Simulation summary

Calculations on ordered Cd0.4Zn0.6O in R3m (+3% biaxial strain in the (10-10) plane) with GGA-PBE yield an energy relative to the unstrained cell of 11.60 meV/atom and a mean in-plane stress, positive in tension of 4.446 GPa.
Calculations on brookite titania (-1.5% biaxial strain in the (100) plane) with GGA-PBE yield a volume of 10.8 Å³ per atom. In experiments on unstrained TiO2 (Pbca), the volume is 10.72 Å³/atom (diffraction).
Calculations on Bi2O3 in P-3m1 with HSE yield a theoretical band gap of 1.98 eV. In experiments on Bi2O3 (P21/c), the band gap is 2.8 eV (approximate).
With r²SCAN, we obtain for Hf2Zr3VN6 in C2 (+3% uniaxial strain along [010]) a mean transverse strain of -0.806 %.
Calculations on Sr2TiIrS6 in I4/m (at 3 GPa) with GGA-PBE yield a density of states within about 0.2 eV of the Fermi level of 0.414 states/eV per atom.
Calculations on Ba2YGaS5 in Cmc21 (-0.5% biaxial strain in the (010) plane) with MACE-MPA-0+D3(BJ) (machine-learned potential) yield a volume of 25.9 Å³ per atom.
With GGA-PBEsol, we obtain for a sheet of Mo2S3Se (remark: doubtful) an ionization potential of 5.59 eV.
With PET-OMat-S (machine-learned potential), we obtain for TaGe2 (tantalum digermanide) in I4/mmm (+3% uniaxial strain along [100], other dimensions held) an energy relative to the unstrained cell of 8.864 meV/atom and a uniaxial stress, positive in tension of 5.536 GPa.
Calculations on ordered Ga0.6Al0.4As in R3m with r²SCAN yield a density of 4.641 g/cm³, a mean distance to the nearest neighbour of 2.455 Å, a lattice constant a of 4.011 Å, a lattice constant c of 49.12 Å and a mean distance from the As site to its 4 nearest neighbours of 2.456 Å.
With PBEsol+D3(BJ), we obtain for wurtzite InN in P63mc (remark: without LO-TO splitting) a highest zone-center phonon frequency of 560 cm⁻¹. In experiments on InN (F-43m), the highest zone-centre phonon is 457 cm⁻¹ (film, Raman scattering).
Calculations on Cs2AgBiBr6 (CABB) in Fm-3m (-2.25% uniaxial strain along [111]) with GGA-PBEsol yield a mean electron effective mass of 0.28 electron masses.
With GGA-PBE, we obtain for C14 Laves phase TaFe2 a volume of 13.1 Å³ per atom.